We ran OFR2 on NbCl3Br in C2/m (remark: doubtful: it includes the strain energy of another functional's geometry) and found that its heat of formation is -1.41 eV/atom.
We ran r2SCAN+D3(BJ) on a neutral vacancy on the K sublattice in K2HfPoO6 in Fm-3m (supercell size: 30 atoms) and found that its calculated max. energy gap near EF is 2.680 eV and its calculated electronic gap between occupied and empty levels is 0.000 eV.
We ran hybrid DFT (HSE06) on a neutral Cd antisite on the Mg site (site 2 of 2) in Mg2CdZn5O8 in P3m1 (supercell size: 48 atoms) and found that its calculated max. energy gap near EF is 1.834 eV and its calculated electronic gap between occupied and empty levels is 1.834 eV.
We ran DFT (r2SCAN) on the (100) surface of NbMoGe4 in C2/m (12.5 Å film) and found that its specific surface energy is 1.36 J/m^2.
We ran DFT (PBEsol) on HfFe2Ni3 in Imm2 and found that its mean density of states in a window of roughly ±0.4 eV centred on EF is 0.955 states/eV per atom, its electron spin polarization in an energy window around EF is -43.92 %, its modulus of rigidity (Hill average) is 91.31 GPa, its isotropic Young's modulus in the Voigt–Reuss–Hill (VRH) scheme is 237.6 GPa, its highest Γ-point phonon frequency of the simulation cell is 398.1 cm^-1 and its largest on-site spin moment is 2.119 Bohr magnetons.
When Cu4SnSiS6 in Cm is calculated with optB86b-vdW (remark: doubtful: it includes the strain energy of another functional's geometry), the excess enthalpy over a mechanical mixture of Imm2 Cu2SiS3 and Imm2 Cu2SnS3 is 3.961 meV per atom.
When a Sc6O5(010) slab in C2/m (14.1 Å thick film) is calculated with hybrid DFT (HSE06), the mean density of states in a window of roughly ±0.2 eV centred on EF is 0.414 states/eV per atom.
We ran DFT (r2SCAN) on the (010) surface of Pd6AgZn2 in Fmmm (10.9 Å film) and found that its mean NN distance is 2.635 Å, its film thickness measured between the outermost atomic centers is 8.895 Å and its smallest interatomic separation is 2.601 Å.
We ran DFT (r2SCAN) on a neutral vacancy on the La sublattice in La3TlC in Pm-3m (supercell size: 35 atoms, reference: pure elements) and found that its ΔEf is 2.03 eV.
When a Ni dopant on a Co site in L12-ordered CoPt3 (1 of 8 replaced) is calculated with PBEsol+DMFT, the highest long-lived on-site d-electron moment in the paramagnetic (PM) phase is 1.664 Bohr magnetons and the largest instantaneous d-shell magnetic moment is 1.930 Bohr magnetons.
We ran DFT (r2SCAN) on a Pb dopant on a Mo site in Ti3Mo3Al2 in R32 (1 of 12 replaced) and found that its substitution energy E_sub is 0.83 eV.
We ran DFT (r2SCAN) on a Bi dopant on a Sb site (next to 1 Au, 2 Pd and 1 Sb) in Pd3AuSb8 in R-3 (1 of 16 replaced) and found that its substitution energy E_sub is 0.27 eV.
We ran EAM (force field) on Ti2CoAl in R3m (remark: doubtful: it relaxed to a cell whose proportions differ from the given one's by over 8%) and found that its lowest optical phonon frequency at Γ (imaginary shown as negative) is 77.20 cm^-1.
In experiments on Co2As2O7 (P-1), the volume is 11.81 Å³/atom (295 K, diffraction). We ran hybrid DFT (HSE06) on β-Co2As2O7 in C2/m and found that its V/N is 12.0 Å3/atom.
We ran DFT (r2SCAN) on a film with its surfaces parallel to the (001) planes of NbGaF6 (film thickness ~13 Å, plane indexed on the ordered lattice, Cl replacing the outermost F atoms) and found that its electron affinity χ is 4.44 eV.
We ran GAM on SiGe2 in C2221 and found that its V/N is 21.0 Å3/atom.
When a neutral vacancy on the Ni sublattice in Co4PtNi4 in I4/mmm (supercell size: 27 atoms) is calculated with r2SCAN+rVV10, the mean density of states in a window of roughly ±0.4 eV centred on EF is 0.888 states/eV per atom, the electron spin polarization in an energy window around EF is -67.84 %, the total magnetic moment per cell is 32.14 Bohr magnetons and the largest on-site spin moment is 2.073 Bohr magnetons.
When a BaCaAsF(101) slab in P4/nmm (8.4 Å thick film) is calculated with DFT (r2SCAN) (remark: doubtful: the cells may differ in a second way, such as a distortion that only some of them made, so their differences needn't come from the stated change), the calculated direct band gap is 1.787 eV.
We ran DFT-LDA on the neutral H interstitial in MgCd2Se2Te in P3m1 (supercell size: 24 atoms, reference: pure elements) (remark: doubtful: it includes the strain energy of another functional's geometry) and found that its ΔEf is 1.37 eV.
We ran DFT-LDA on the neutral O interstitial in NaCuS in P6_3/mmc (supercell size: 24 atoms, reference: pure elements) (remark: doubtful: it includes the strain energy of another functional's geometry) and found that its ΔEf is -1.04 eV.
When a sheet of SnPt2S2Se4 in C2/m (2 layers) is calculated with HSE06+D3, the calculated direct band gap is 1.943 eV.
We ran SevenNet-0 (machine-learned potential) on Zn3Al in R-3m and found that its lowest optical phonon frequency at Γ (imaginary shown as negative) is 54.82 cm^-1.
When a hexagonal UPt3(0001) slab (5.0 Å thick film) is calculated with PBEsol+SOC (remark: doubtful), the work function Φ is 4.62 eV.
When TaW5Mo4 in P4/mmm is calculated with DFT (PBEsol), the bulk modulus K is 296 GPa.
When Ga substituting for Al in Ag3Al in C2/m (1 in 8) is calculated with hybrid DFT (HSE06), the mean density of states in a window of roughly ±0.4 eV centred on EF is 0.242 states/eV per atom.
When a W dopant on a Sc site in Y2Sc2In2O in I4/mmm (10% W doping) is calculated with DFT (PBEsol) (remark: doubtful: the average over energy may be far from the value at the Fermi level itself, and can even change the other way), the mean density of states in a window of roughly ±0.4 eV centred on EF is 0.599 states/eV per atom.
When a Se dopant on a N site (6-fold site) in CaTiN2 in Pmmn (1 of 16 replaced) is calculated with BLYP, the calculated max. energy gap near EF is 0.727 eV and the calculated electronic gap between occupied and empty levels is 0.000 eV.
When a neutral Ac vacancy in Na2AcYSe4 in P2/m (32-atom cell) is calculated with DFT-LDA (remark: doubtful: the moment doesn't fit the electron count, so bands are partly filled on this k-mesh), the total magnetic moment per cell is 1.971 Bohr magnetons and the largest on-site spin moment is 0.180 Bohr magnetons.
When NbCoC2 in P4/mmm is calculated with hybrid DFT (HSE06), the bulk modulus K is 298 GPa.
When PtPdNi2 in R3m is calculated with DFT (PBEsol) (remark: without LO-TO splitting), the ω_max(Γ) is 263 cm^-1.
When Ta2Nb4C3N3 in P-3m1 is calculated with hybrid DFT (HSE06), the mean density of states in a window of roughly ±0.4 eV centred on EF is 0.250 states/eV per atom.
We ran hybrid DFT (HSE06) on a Tl dopant on an Al site in SrNiAl2 in Cmcm (1 of 16 replaced) and found that its mean density of states in a window of roughly ±0.4 eV centred on EF is 0.388 states/eV per atom.